DFT results

When a two-dimensional structure of BN (biaxial in-plane strain ε = +2.4%) is calculated with PW91, the strain energy Es is 32.63 meV/atom and the average in-plane stress σ2D (+ tensile, − compressive) is 7.595 N/m.
When GeSi3C4 (Pmm2) (under biaxial strain of -3% in the (001) plane, other dimensions fixed) is calculated with LAK, the near-Fermi-level density of states (DOS, window half-width ≈ 0.2 eV) is 0.185 states/eV per atom.
When Li5AgO2S (P4/mmm) (under uniaxial strain of -1.5% in the [100] direction) is calculated with GGA-PBEsol, the lattice constant c is 8.160 Å, the density ρ is 2.986 g cm⁻³, the average nearest-neighbor distance ⟨dNN⟩ is 2.003 Å, the shortest bond length from Li to its first coordination sphere is 1.893 Å, the longest Li–neighbour distance in the first coordination sphere is 2.056 Å and the average lateral strain is 0.251 %.
We ran DFT-LDA on MgCdZn2Te4 (Cm) (-1.5% (001) biaxial strain) and found that its strain energy Es is 2.961 meV/atom and its average in-plane stress (tensile positive) is -1.044 GPa.
We ran GGA-PBE on Co4GeAs (P-6m2) and found that its formation energy from the elements is 0.0 eV atom⁻¹.
In experiments on LiNbO3 (R-3c), the volume is 10.29 Å³/atom (diffraction). We ran GGA-PBEsol on paraelectric LiNbO3 (R-3c) and found that its mean atomic volume is 11 Å^3/atom.
We ran B3PW91 on SnGeSe2 (Cm) (remark: doubtful: the step to a band edge, which was taken from another method's bands, may not hold here) and found that its calculated Eg is 0.3 eV.
Experimentally, SnSSe (alloy, P-3m1) has a band gap of 1.59 eV (nanostructure, diffuse reflectance). When SnSSe (P3m1) is calculated with HSE, the calculated Eg is 1.2 eV.
When SnSi3O8 (P3) (-3% biaxial strain in the (0001) plane) is calculated with GGA-PBEsol, the mean atomic volume is 17 Å^3/atom.
When Fe3C4 (Fd-3m) is calculated with GGA-PBE (remark: doubtful: it includes the strain energy of another functional's geometry), the formation energy from the elements is 1.1 eV atom⁻¹.
We ran GGA-PBEsol on VTaMoC3 (P3m1) and found that its density ρ is 10.08 g cm⁻³, its average nearest-neighbor distance ⟨dNN⟩ is 2.139 Å, its cell length a is 3.053 Å, its lattice constant c is 7.427 Å and its Mo-site bond length averaged over the 6 nearest neighbours is 2.169 Å.
When CSi2N4 (P2_1/m) (under uniaxial strain of +2% in the [010] direction) is calculated with DFT-LDA, the mean atomic volume is 9 Å^3/atom.